Zr₂La₂O₅Te₂ in #139, neutral oxygen monovacancy (V_O) (4-fold site), 33-atom host supercell by r2SCAN+D3(BJ)-ATM → calculated maximum bandgap in the neighbourhood of the Fermi energy 0.793 eV, calculated occupied-unoccupied gap 0.793 eV
tetragonal zirconium oxide sulfide in #129, neutral zirconium monovacancy (V_Zr), 24-atom host supercell by HSE → calculated maximum bandgap in the neighbourhood of the Fermi energy 1.935 eV, calculated occupied-unoccupied gap 0.000 eV
ReSSe in #119, neutral sulfur antisite on the selenium site (S_Se), 24-atom host supercell by GGA-PBEsol → calculated maximum bandgap in the neighbourhood of the Fermi energy 0.417 eV, calculated occupied-unoccupied gap 0.417 eV [observed: undoped ReSSe (alloy, P-1): optical gap = 1.39 eV (exciton peak in optical absorption)]
Cu₂CaO₄ in #53, mercury incorporated on the copper sublattice (Hg_Cu), site fraction 1/8 by DD-r2SCANH → calculated maximum bandgap in the neighbourhood of the Fermi energy 1.791 eV, calculated occupied-unoccupied gap 1.791 eV, net spin magnetization integrated over the cell 1 μ_B, maximum spin magnetic moment on a single atom 0.232 μ_B
NaCs₂AsBr₆ in #225, neutral hydrogen interstitial (Hᵢ), 30-atom host supercell by HSE → calculated maximum bandgap in the neighbourhood of the Fermi energy 2.280 eV, calculated occupied-unoccupied gap 0.458 eV, net spin magnetization integrated over the cell 1 μ_B, maximum spin magnetic moment on a single atom 0.238 μ_B
AlGa₃B₄N₈ in #156, mercury incorporated on the boron sublattice (Hg_B) (site 1 of 4), 6.25% Hg-doped by HSE → calculated maximum bandgap in the neighbourhood of the Fermi energy 3.501 eV, calculated occupied-unoccupied gap 0.000 eV
Cs₄HBr₃ in #65, neutral native hydrogen interstitial (Hᵢ), 32-atom host supercell by HSE → calculated maximum bandgap in the neighbourhood of the Fermi energy 2.574 eV, calculated occupied-unoccupied gap 0.573 eV, net spin magnetization integrated over the cell 1 μ_B, maximum spin magnetic moment on a single atom 0.024 μ_B
Ga₂S₂Se in #109, neutral sulfur monovacancy (V_S), 40-atom host supercell by HISS → calculated maximum bandgap in the neighbourhood of the Fermi energy 3.155 eV, calculated occupied-unoccupied gap 3.155 eV
BiAlSe, two-dimensional crystal by r²SCAN → calculated maximum bandgap in the neighbourhood of the Fermi energy 1.460 eV, calculated occupied-unoccupied gap 1.460 eV
mercury(II) iodide, aluminum incorporated on the mercury sublattice (Al_Hg) in a sheet, site fraction 1/8 by r²SCAN → calculated maximum bandgap in the neighbourhood of the Fermi energy 1.831 eV, calculated occupied-unoccupied gap 0.000 eV
AlGa₂In₃N₆ in #3, neutral nitrogen monovacancy (V_N) (next to 1 Al, 1 Ga and 2 In), 24-atom host supercell by r²SCAN → calculated maximum bandgap in the neighbourhood of the Fermi energy 1.663 eV, calculated occupied-unoccupied gap 0.000 eV
SnSi₅N₈ in #6, neutral silicon monovacancy (V_Si) (site 2 of 5), 28-atom host supercell by mBJ → calculated maximum bandgap in the neighbourhood of the Fermi energy 2.887 eV, calculated occupied-unoccupied gap 2.887 eV